Computed values

| Compound | Space group | System | Functional | Result | observed |
|---|---|---|---|---|---|
| lead metastannate | P-31m, trigonal | - | HSE06 hybrid DFT | calculated minimum direct band gap 4.16 eV | PbSnO3 (Fd-3m): band gap = 2.8 eV (powder, UV-vis diffuse reflectance) |
| colquiriite-type LiCaCoF6 | - | - | r2SCAN meta-GGA | net spin moment 0.00 μ_B/atom | - |
| calcium nitride bromide | R-3m, rhombohedral | - | HSE06 hybrid DFT | calculated minimum direct band gap 3.52 eV | - |
| Ag3PS4 | C2 | - | r2SCAN+rVV10 | crystallographic density Dx 4.82 g/cm3; formation energy ΔEcp relative to the most competing phases 12 meV/atom; cohesive energy of the solid 3.41 eV atom⁻¹ | - |
| BaYFe3O7 | P312, trigonal | - | r2SCAN meta-GGA | largest atom-resolved magnetic moment 3.78 μB; net magnetization 0.00 T; energetic preference for ferromagnetism over the lowest-lying alternative ordering -360 meV per magnetic atom | - |
| LiCa4MnRu2O12 | P2_1/c, monoclinic | - | HSE06 hybrid DFT | HSE06 band gap 0.00 eV | - |
| Rh2Be15Ga2 | P-6m2, hexagonal | - | DFT (PBE) | crystallographic density Dx 4.52 g/cm3; formation energy ΔEcp relative to the most competing phases 72 meV/atom; cohesive energy of the solid 4.00 eV atom⁻¹; electronic DOS g(EF) 0.31 per eV per atom | - |
| Ca2ScTaO6 | P2_1/c, monoclinic | - | r2SCAN meta-GGA | shear modulus 98 GPa; E-modulus 247 GPa | - |
| NbCoAs | Pnma, orthorhombic | compare: mixture | LDA against the same mixture | ΔE_LDA vs. competing-phase mixture -125 meV/atom | - |
| LiMgAs | F-43m, cubic | - | HSE06 hybrid DFT | calculated minimum direct band gap 2.50 eV; crystallographic density Dx 3.01 g/cm3; formation energy ΔEcp relative to the most competing phases -86 meV/atom | - |
| Co2(AsO4)Cl | P2_1/m, monoclinic | - | r2SCAN+U | crystallographic density Dx 4.30 g/cm3 | - |
| Cs2PdI2Br4 | I4/mmm, tetragonal | - | r2SCAN+rVV10 | net spin moment 0.00 μ_B/atom | - |
| Hg2TeSe | P3_221, trigonal | - | HSE06 hybrid DFT | calculated energy gap 1.08 eV | - |
| Fr4Sb2S5 | Cm, monoclinic | - | r2SCAN+rVV10 | ΔEf -0.99 eV atom⁻¹ | - |
| Fe3ZrN4 | Pm-3m, cubic | double counting: following, kelvin: 600 | PBEsol+DMFT at 600 K, paramagnetic | energy gap from paramagnetic DMFT 0.0 eV; maximum single-axis long-lived local moment of the paramagnetic phase from DMFT 4.3 μB; largest single-axis instantaneous local moment from dynamical mean-field theory 4.33 μB | - |
| K3AuH5 | I4/mcm, tetragonal | - | r2SCAN meta-GGA | q_Bader(H) -0.40 e | - |
| MgBe2P2 | P-3m1 | - | the RPA on the volume (on PBEsol's orbitals) | V_RPA 14.17 Å³ per atom | - |
| vacancy-ordered double perovskite cesium titanium(IV) bromide | - | - | r2SCAN+rVV10 | crystallographic density Dx 4.40 g/cm3; formation energy ΔEcp relative to the most competing phases -82 meV/atom; cohesive energy of the solid 3.47 eV atom⁻¹ | - |
| Mn6FeGaSi2 | I4/m, tetragonal | - | r2SCAN meta-GGA | crystallographic density Dx 6.96 g/cm3; cohesive energy of the solid 3.83 eV atom⁻¹; electronic DOS g(EF) 0.29 per eV per atom | - |
| Mn2PN3 | Cc, monoclinic | - | r2SCAN+rVV10 | largest atom-resolved magnetic moment 3.73 μB; net magnetization 0.00 T; energetic preference for ferromagnetism over the lowest-lying alternative ordering -446 meV per magnetic atom | - |
| LaYO2(C2O4) | Cm | - | HSE06 hybrid DFT | ΔEf -2.49 eV atom⁻¹ | - |
| Ba2BeBiN | P4_2/m, tetragonal | - | r2SCAN+rVV10 | crystallographic density Dx 4.27 g/cm3; formation energy ΔEcp relative to the most competing phases 320 meV/atom; cohesive energy of the solid 4.00 eV atom⁻¹ | - |
| AuAsTe | Pca2_1, orthorhombic | - | r2SCAN+D4 | ΔEf -0.04 eV atom⁻¹ | - |
| cesium hexachloroantimonate(V) | R-3m, rhombohedral | - | DD-r2SCANH with spin-orbit coupling | bandgap difference (lowest direct − fundamental, DD-r2SCANH) 0.00 eV | - |
| Cs2HgNiBr6 | Fm-3m, cubic | - | r2SCAN+rVV10 | ΔEf -1.20 eV atom⁻¹ | - |
| Li2ZnGe | F-43m, cubic | - | r2SCAN meta-GGA | compression modulus 56 GPa | - |
| UAuSi | P-6m2, hexagonal | - | DFT (PBE) | largest atom-resolved magnetic moment 2.22 μB; net magnetization 0.00 T; absolute spin polarisation at the Fermi level 0.0 %; energetic preference for ferromagnetism over the lowest-lying alternative ordering -44 meV per magnetic atom | - |
| Cs3Mn4Fe2Sb6 | C2/m, monoclinic | - | r2SCAN meta-GGA | ΔEf -0.34 eV atom⁻¹ | - |
| rock-salt scandium mononitride | Fm-3m, cubic | - | r2SCAN meta-GGA | shear modulus 169 GPa; E-modulus 401 GPa | - |
| cesium auride | Pnma, orthorhombic | start: r²SCAN | GW (G0W0@r2SCAN) | calculated energy gap 1.45 eV | CsAu (Pm-3m): optical gap = 2.5 eV (strong excitonic absorption threshold, weaker absorption at lower energies, optical absorption) |
| Sr3Co2O8 | R-3m | - | r2SCAN meta-GGA | ΔEf -1.95 eV atom⁻¹ | - |
| zinc telluride | P6_3/mmc, hexagonal | - | DFT (PBE) | crystallographic density Dx 5.24 g/cm3; formation energy ΔEcp relative to the most competing phases 209 meV/atom; cohesive energy of the solid 2.02 eV atom⁻¹; electronic DOS g(EF) 0.07 per eV per atom | ZnTe (F-43m): cohesive energy = 2.25 eV per atom (298 K); ZnTe (zincblende, F-43m): density = 5.65 g/cm³ (300 K) |